Computed values

r2SCAN gives Au4Ti (Pnma, No. 62) ((001)-plane biaxial strain: +1.5%) a volume of 17.3 Å³/atom.
PET-MAD-S 1.6 (machine-learned potential) gives Sc2Cu2Al2InSn (Cmmm) a volume of 17.8 Å³/atom.
r²SCAN-L predicts that B1 InN has a volume of 12.8 Å³/atom. Experimentally, InN (P63mc) has a volume of 15.39 Å³/atom (diffraction).
PBEsol gives U2Ni2In (P4/mbm) (+1.6% biaxial strain in the (001) plane) a volume of 18.3 Å³/atom.
rev-vdW-DF2 predicts that beta-V2O5 (+1% strain applied along the [010] axis) has a volume of 11.5 Å³/atom. In the lab, unstrained V2O5 (Pmmn) shows a volume of 12.80 Å³/atom (292 K, diffraction).
HISS predicts that GaZn3Ni4Mn4Nb4 (P-43m, No. 215) has a volume of 13.0 Å³/atom.
CHGNet 0.3.0 (machine-learned potential) predicts that MnRuSr2O6 (P4/mbm, No. 127) has a volume of 12.4 Å³/atom.
SCAN predicts that K2Ge2F4ICl (Pm, No. 6) has a volume of 25.1 Å³/atom.
r2SCAN gives RuSr3O6 (R-3, No. 148) a volume of 15.8 Å³/atom.
AM05 gives GaAu4Ca2Ge3 (P-4m2, No. 115) (under an applied pressure of 4 GPa) a volume of 19.4 Å³/atom.
PBEsol predicts that SnRu2Zr (Fm-3m, No. 225) has a volume of 16.3 Å³/atom.
PBEsol predicts that wurtzite ZnO has a volume of 11.8 Å³/atom. As measured, it has a volume of 11.90 Å³/atom (293 K, diffraction).
PET-OMAD-S (machine-learned potential) predicts that CuLaSrS3 (Cmcm, No. 63) (-0.8% strain applied along the [010] axis) has a volume of 22.9 Å³/atom.
r2SCAN gives Fe2NiSe4 (C2/m, No. 12) ((001)-plane biaxial strain: -2.25%) (remark: doubtful) a volume of 17.2 Å³/atom.
r2SCAN predicts that FeSb2O6 (P-31m, No. 162) (67% unlike-species pairs, P-31m ordering) has a volume of 11.7 Å³/atom.
r²SCAN+rVV10 gives V4C2AsSe (P-6m2) a volume of 11.9 Å³/atom.
EAM (force field) gives Mo2Co3Al (Cmmm) (remark: doubtful: it relaxed to a cell whose proportions differ from the given one's by over 8%) a volume of 13.7 Å³/atom.
r2SCAN gives Zr2La2O7 (Fd-3m, No. 227) a volume of 14.4 Å³/atom. Experiment gives it a volume of 14.35 Å³/atom (diffraction).
MS1 gives ordered MgPbS0.5Se1.5 (P3m1, No. 156) a volume of 31.4 Å³/atom.
PBEsol predicts that Cu4Ag3Pt (Pmm2, No. 25) ((010)-plane biaxial strain: -0.75%) has a volume of 13.8 Å³/atom.
r2SCAN predicts that BiInSe2 (P4/mmm, No. 123) has a volume of 27.3 Å³/atom.
WC predicts that AgAl2AsSe2 (I-4m2) has a volume of 24.2 Å³/atom.
PBEsol gives TiSnS4 (I-4) a volume of 25.3 Å³/atom.
PBEsol predicts that Co7Cr (P4/mmm, No. 123) ((001)-plane biaxial strain: -3%) (remark: doubtful) has a volume of 10.0 Å³/atom.